First-principles data

## rhombohedral ordered Hg0.5Zn0.5Se0.5Te0.25S0.25 (11-20) [#160], thickness t = 6.4 Å
DFT-LDA results
remark: doubtful: it includes the strain energy of another functional's geometry
surface energy γ: 0.30 J m⁻²

## orthorhombic CuBiTeSe (010) [#26], thickness t = 4.4 Å
GGA-PBE results
CBM depth below vacuum: 3.78 eV

## monoclinic ordered Al0.2In0.6Ga0.2P [#6]
MACE-MPA-0+D3(BJ) (machine-learned potential) results
bulk elastic modulus: 81 GPa

## monoclinic ordered Sc0.125Al0.875N [#8], mercury at the aluminum position (site 3 of 5), doped with 7.14% mercury
PBE0 results
theoretical largest energy gap near the Fermi level: 2.764 eV
theoretical electronic gap between occupied and empty levels: 1.074 eV
net magnetic moment of the simulation cell (spin only): 1 μ_B
largest atomic spin magnetic moment: 0.238 μ_B

## monoclinic Sc2O3
GGA-PBEsol results
volume per atom: 10.9 A^3/atom
lab value: Sc2O3 (Ia-3): volume = 11.80 Å³/atom (diffraction)

## monoclinic ordered MgSe0.4Te0.6 [#12]
r²SCAN results
length of lattice vector a: 12.84 Å
b-axis length: 5.778 Å
lattice constant c: 9.099 Å
ρ: 4.592 g/cc
average nearest-neighbour interatomic distance: 2.783 Å
conventional-cell β: 134.8 deg

## tetragonal Nb3Ga2 [#127], scandium at the niobium position (4-fold site), 1 of 18 replaced
r²SCAN results
mean density of states in a window of roughly ±0.4 eV centred on E_F: 0.462 states/eV per atom

## fcc Fe
GGA-PBEsol results
remark: not the ground state
net magnetization: 0.90 μ_B/atom
lab value: Fe (fcc, Fm-3m): saturation moment per atom = 2.5 μB (film, metastable fcc, epitaxial, high-spin, lattice constant 3.65 A)

## trigonal AgAl [#156]
PW91 results
mean density of states in a window of roughly ±0.4 eV centred on E_F: 0.313 states/eV per atom

## wurtzite AlN (11-20) [#186], thickness t = 6.3 Å
GGA-PBE results
ionization potential (IP): 5.83 eV
lab value: AlN (P63mc): ionisation energy = 9.5 eV (air-exposed epitaxial film, unchanged after sputter and anneal, synchrotron ARUPS)

## InGe14Si3 [P31m], middle pair
r²SCAN results
length of lattice vector a: 6.881 Å
lattice constant c: 20.03 Å
minimum In–In separation: 3.973 Å

## aragonite-type SrCO3 (001), thickness t = 17.0 Å
GGA-PBE results
theoretical E_gap: 3.53 eV